Simulation summary

Hf2ZrN2 (space group R-3m) was studied in r2SCAN meta-GGA, where its bulk modulus K equals 217 GPa.

Within r²SCAN+rVV10, KTaN2 (space group P4/nmm) is found to have a bulk modulus K of 86 GPa.

Within r2SCAN meta-GGA, Ge39TcTe8Se32 (space group P1) is found to have a bulk modulus K of 20 GPa.

GaVO4 (space group P3121) was studied in r2SCAN meta-GGA, where its bulk modulus K equals 16 GPa.

Within r2SCAN meta-GGA, Rh3Al2Sn (space group P4/mmm) is found to have a bulk modulus K of 194 GPa.

Pr3SbSe3 (space group R3c) was studied in r2SCAN meta-GGA, where its bulk modulus K equals 63 GPa.

Within r2SCAN meta-GGA, NaSr2Ir6Be2B4 (space group Fddd) is found to have a bulk modulus K of 148 GPa.

Within r2SCAN meta-GGA, Co5GaSb2 (space group P63mc) is found to have a bulk modulus K of 131 GPa.

Within r2SCAN meta-GGA, BaLaPt4 (space group F-43m) is found to have a bulk modulus K of 135 GPa.

Within r2SCAN meta-GGA, Nd3Mn4Sn4 (space group Immm) is found to have a bulk modulus K of 70 GPa.

Within r2SCAN meta-GGA, Ca12Ga11Si12AsN36 (space group P1) is found to have a bulk modulus K of 167 GPa.

Within r2SCAN meta-GGA, TcSb (space group P213) is found to have a bulk modulus K of 136 GPa.

YZn (space group Cmcm) was studied in r2SCAN meta-GGA, where its bulk modulus K equals 62 GPa. Experiment gives YZn (Pm-3m) a bulk modulus of 64.2 GPa (single crystal, from single-crystal elastic constants).

Within GGA-PBEsol, Cu2NiAl (space group I4/mmm) is found to have a bulk modulus K of 169 GPa.

Within r²SCAN+U, HgMnTe3O12 (space group P21/c) is found to have a bulk modulus K of 61 GPa.

Within r2SCAN meta-GGA, LaAl2 (space group P6/mmm) is found to have a bulk modulus K of 63 GPa. In the lab, LaAl2 (Fd-3m) shows a bulk modulus of 69 GPa.

Cu5O5N (space group P-1) was studied in r²SCAN+U+rVV10, where its bulk modulus K equals 61 GPa.

Within r2SCAN meta-GGA, Gd3Bi5O12 (space group I-43m) is found to have a bulk modulus K of 66 GPa.

Within r²SCAN+D4, tetragonal BiOCl is found to have a bulk modulus K of 57 GPa. In the lab, BiOCl (P4/nmm) shows a bulk modulus of 54 GPa (nanostructure, high-pressure X-ray diffraction).

Ni2In2Ga (space group P-3m1) was studied in GGA-PBEsol, where its bulk modulus K equals 121 GPa.

Gd2Si2O7 (space group P-1) was studied in r2SCAN meta-GGA, where its bulk modulus K equals 136 GPa.

ZnTa2O6 (space group Pbcn) was studied in r2SCAN meta-GGA, where its bulk modulus K equals 166 GPa.

AlZr3Ge2Te3 (space group Pmmn) was studied in r²SCAN+rVV10, where its bulk modulus K equals 95 GPa.

Within r2SCAN meta-GGA, Ca3GeSe2S2 (space group Cc) is found to have a bulk modulus K of 48 GPa.